DFT results

Compound  Symmetry  System  lab value  Method  Result
rhombohedral BiFe2AsO6  R3, #146  -  -  DFT (PBEsol)  formation energy -1.21 eV atom⁻¹
tetragonal MgLu2O4 (magnesium lutetium oxide)  I4/mmm, #139  in the unit cell of MgLa2O4  -  DFT (r2SCAN)  theoretical minimum direct energy gap 3.282 eV
tetragonal GeO2  -  (001) plane strained biaxially by +1%  unstrained GeO2 (P42/mnm): volume = 9.20 Å³/atom (diffraction)  PBE+D3(BJ)-ATM  average volume per atom 9.7 Å^3/atom
cubic ordered Ga0.25Al0.75N  P-43m, #215  -  -  DFT (LDA)  average volume per atom 10.4 Å^3/atom